DFT (r2SCAN) predicts that the (11-1) face of Sr<sub>2</sub>MgTeO<sub>6</sub> [C2/m] has a surface energy of 1.47 J/m2.
DFT (r2SCAN) gives Pt<sub>3</sub>AgSn<sub>4</sub> [P-3m1] a magnetization M of 0.00 μB per atom.
a search for hops corrected in HSE06 (with a learned potential, which alone relaxed some or all structures) gives BeScAlO<sub>4</sub> [Pnma] (ion: Cu, by: interstitial, directions: 1) an E<sub>m</sub> (Cu_i, lowest-barrier path, HSE06) of 1.20 eV.
DFT (r2SCAN) gives Cd2SiO4 [Fddd] a volume per atom of 12.5 Å3/atom.
DFT (r2SCAN) gives Ca<sub>2</sub>Co<sub>14</sub>B [P4<sub>2</sub>/mnm] a rigidity modulus of 68 GPa and an elastic modulus (E) of 175 GPa.
hybrid DFT (HSE06) predicts that CaAs2O6 [P-31m] has an enthalpy of formation of -1.83 eV atom⁻¹.
DFT (r2SCAN) gives V<sub>3</sub>AuB<sub>5</sub> [P-3m1] a volume per atom of 9.2 Å3/atom.
DFT (r2SCAN) predicts that Mn<sub>2</sub>B [P4/nmm] has a volume per atom of 11.2 Å3/atom. When Mn2B (I4/mcm) is measured, the volume is 9.29 Å³/atom (diffraction).